Simulation summary

At the r²SCAN level, LaSi2NbO8 in I-4 (remark: without LO-TO splitting) shows a highest Γ-point phonon frequency of 854 cm⁻¹.

At the MACE-MPA-0 (machine-learned potential) level, Hf2CSb in P63/mmc (remark: without LO-TO splitting) shows a highest Γ-point phonon frequency of 425 cm⁻¹.

At the r²SCAN level, L12 FePd3 (under biaxial strain of +4.5% in the (110) plane, other dimensions fixed) (remark: without LO-TO splitting) shows a highest Γ-point phonon frequency of 197 cm⁻¹.

According to SevenNet-l3i5 (machine-learned potential), Zn8AgAu in P2/m (on the lattice of Ni8AgAu) (remark: without LO-TO splitting) has a highest Γ-point phonon frequency of 324 cm⁻¹.

At the r²SCAN level, ordered SnSe0.75Te0.25 in R-3m (under biaxial strain of +0.75% in the (0001) plane) (remark: without LO-TO splitting) shows a highest Γ-point phonon frequency of 153 cm⁻¹.

According to PBEsol, BaMgGa3 in I-4m2 (remark: without LO-TO splitting) has a highest Γ-point phonon frequency of 234 cm⁻¹.

At the r²SCAN level, ordered GaP0.6As0.4 in R3m (remark: without LO-TO splitting) shows a highest Γ-point phonon frequency of 382 cm⁻¹.

At the PBEsol level, Ba2CoO3 in Immm (remark: without LO-TO splitting) shows a highest Γ-point phonon frequency of 457 cm⁻¹.

According to r²SCAN, Au6LiAg in Cmmm (-1.5% uniaxial strain along [010]) (remark: without LO-TO splitting) has a highest Γ-point phonon frequency of 279 cm⁻¹.

According to HSE06, Ba2LaRuO6 in R-3 (under biaxial strain of +0.75% in the (0001) plane) (remark: not the ground state; without LO-TO splitting) has a highest Γ-point phonon frequency of 751 cm⁻¹.

According to r2SCAN+D3(BJ), Ba4RhAsBrCl in P2/m (remark: without LO-TO splitting) has a highest Γ-point phonon frequency of 156 cm⁻¹.

At the HSE06 level, CaIr2SiGe in I4mm (remark: without LO-TO splitting) shows a highest Γ-point phonon frequency of 410 cm⁻¹.

At the vdW-DF-C09 level, Pt6AuSb in Fm-3m (remark: without LO-TO splitting) shows a highest Γ-point phonon frequency of 184 cm⁻¹.

According to r²SCAN, TiNbNi2Zn2 in P-3m1 (at a pressure of 10 GPa) (remark: without LO-TO splitting) has a highest Γ-point phonon frequency of 344 cm⁻¹.

At the vdW-DF-cx level, HfPd3 in Pm-3m (remark: without LO-TO splitting) shows a highest Γ-point phonon frequency of 207 cm⁻¹.

According to PBEsol, K2Mg2PAs in P4mm (remark: without LO-TO splitting) has a highest Γ-point phonon frequency of 322 cm⁻¹.

According to PET-OMat-S (machine-learned potential), SrGaB2O6 in R-3 (under biaxial strain of +1% in the (0001) plane, other dimensions fixed) (remark: without LO-TO splitting) has a highest Γ-point phonon frequency of 1157 cm⁻¹.

At the PBEsol level, InGa5B2Sb8 in R3m (remark: without LO-TO splitting) shows a highest Γ-point phonon frequency of 545 cm⁻¹.

At the MACE-MPA-0+D3(BJ) (machine-learned potential) level, tetragonal copper tetraiodomercurate (-1.5% uniaxial strain parallel to [001]) (remark: without LO-TO splitting) shows a highest Γ-point phonon frequency of 137 cm⁻¹.

At the r²SCAN level, Ag8CuNi in Cmmm (-3% biaxial strain in the (001) plane) (remark: without LO-TO splitting) shows a highest Γ-point phonon frequency of 213 cm⁻¹.

At the MACE-MPA-0 (machine-learned potential) level, W3In in Pm-3n (remark: without LO-TO splitting) shows a highest Γ-point phonon frequency of 190 cm⁻¹.

According to HSE12, YZnGa in P63mc (at a pressure of 8 GPa) (remark: without LO-TO splitting) has a highest Γ-point phonon frequency of 244 cm⁻¹.

According to LDA+U, zinc-blende ZnSe in F-43m (+1.5% uniaxial strain parallel to [110]) (remark: without LO-TO splitting) has a highest Γ-point phonon frequency of 219 cm⁻¹. As measured, unstrained ZnSe (zinc blende, F-43m) has a highest zone-centre phonon of 205 cm⁻¹ (powder, 300 K, Raman scattering).

At the PBEsol level, MgZn3Se2Te2 in P3m1 (under biaxial strain of -3.6% in the (0001) plane) (remark: without LO-TO splitting) shows a highest Γ-point phonon frequency of 322 cm⁻¹.

At the PET-MAD-S 1.6 (machine-learned potential) level, Nb2W5 in R-3m (under biaxial strain of +1% in the (0001) plane) (remark: without LO-TO splitting) shows a highest Γ-point phonon frequency of 206 cm⁻¹.

According to PBEsol, tetragonal BaO2 in I4/mmm (+3.6% shear strain between [001] and [110]) (remark: without LO-TO splitting) has a highest Γ-point phonon frequency of 918 cm⁻¹. Measurements on unstrained BaO2 (I4/mmm) find a highest zone-centre phonon of 843 cm⁻¹ (powder, Raman).

According to HSE06, HfNb3Sn2 in Amm2 (remark: without LO-TO splitting) has a highest Γ-point phonon frequency of 216 cm⁻¹.

According to PBEsol, CdGa4P4Se in R3m (using the CdGa4As4Se cell parameters) (remark: without LO-TO splitting) has a highest Γ-point phonon frequency of 333 cm⁻¹.

At the PBEsol level, RhPt in Pm-3m (remark: without LO-TO splitting) shows a highest Γ-point phonon frequency of 176 cm⁻¹.

At the PBE0 level, Tl2BiOF5 in I4mm (using the Cs2BiOF5 cell parameters) (remark: without LO-TO splitting) shows a highest Γ-point phonon frequency of 691 cm⁻¹.

According to r²SCAN, Tl2BaSn2Te4 in C2/m (-3% uniaxial strain along [010]) (remark: without LO-TO splitting) has a highest Γ-point phonon frequency of 150 cm⁻¹.

According to PBEsol, zinc-blende aluminum monophosphide (+3.6% uniaxial strain parallel to [111]) (remark: without LO-TO splitting) has a highest Γ-point phonon frequency of 427 cm⁻¹. When unstrained AlP (zincblende, F-43m) is measured, the zone-centre TO phonon is 54.5 meV.